In experiments on unstrained GaAs (F-43m), the band gap is 1.43 eV (bulk). When zinc-blende GaAs (F-43m) (+1.5% biaxial strain in the (001) plane) is calculated with GW (G₀W₀@PBE), the theoretical smallest direct gap is 1.099 eV. When AlAu2Mg (P63/mmc) (-3% strain along [0001], no Poisson relaxation) is calculated with GGA-PBE, the uniaxial stress, positive in tension is -5.723 GPa. When CdS2Zn (P3m1) is calculated with rSCAN (remark: doubtful: it includes the strain energy of another functional's geometry), the energy relative to the R3m structure is 0.42 meV/atom. When hcp Li (P63/mmc) (-1% uniaxial strain along [11-20]) is calculated with GGA-PBE (remark: without LO-TO splitting), the top optical phonon is 300 cm-1. When La2O2Se (P-3m1) (uniaxial strain ∥ [0001]: +2%) is calculated with GGA-PBE, the hole mass (harmonic mean over directions) is 0.916 m_e. We ran PET-OMat-S (machine-learned potential) on AlCrMo (I4mm) and found that its volume is 14 Å³/atom. When N2OSiTi (Cm) is calculated with GGA-PBE, the density is 2.988 g/cm³, the mean distance to the nearest neighbour is 1.731 Å, the lattice constant a is 5.368 Å, the lattice constant b is 9.615 Å, the lattice constant c is 5.240 Å and the β of the conventional cell is 99.62 °. When AsGa2P (P-4m2) is calculated with PET-OMat-S (machine-learned potential), the energy of formation is -0.4 eV/atom. When AsCa2Cl (P3m1) is calculated with GGA-PBEsol (remark: doubtful), the hole mass (harmonic mean over directions) is 0.992 m_e. We ran r²SCAN on MoO4Sn (Cmmm) and found that its net moment is 0.0 μB/atom. When InN4Sc3 (I4/mmm) ((001) plane strained biaxially by +2%) is calculated with vdW-DF-C09, the theoretical band gap is 0.6 eV. When Ba2LaAg5O6 (C2/m) is calculated with MACE-MPA-0 (machine-learned potential), the volume is 18 Å³/atom. When unstrained N4Si3 (P63/m) is measured, the volume is 10.39 Å³/atom (150 K, diffraction). We ran r²SCAN+rVV10 on willemite-II N4Si3 (I-43d) ((001) plane strained biaxially by +1%) and found that its volume is 10 Å³/atom. Experiment gives LaO7RbTa2 (P4/mmm) a = 3.881, c = 11.121 Å (tetragonal layered perovskite, powder, X-ray diffraction). When LaO7RbTa2 (P4/mmm) is calculated with GGA-PBEsol, the lattice constant a is 3.874 Å, the lattice constant c is 11.18 Å, the density is 6.912 g/cm³ and the mean distance to the nearest neighbour is 2.107 Å. We ran GGA-PBEsol on Ba2O6TiZr (Fm-3m) ((001) plane strained biaxially by -1%) and found that its volume is 13 Å³/atom. In experiments on unstrained O2Si (Fd-3m), the volume is 15.04 Å³/atom (diffraction). When O2Si (Fd-3m) ((111) plane strained biaxially by -0.5%) is calculated with Tersoff (force field), the volume is 18 Å³/atom.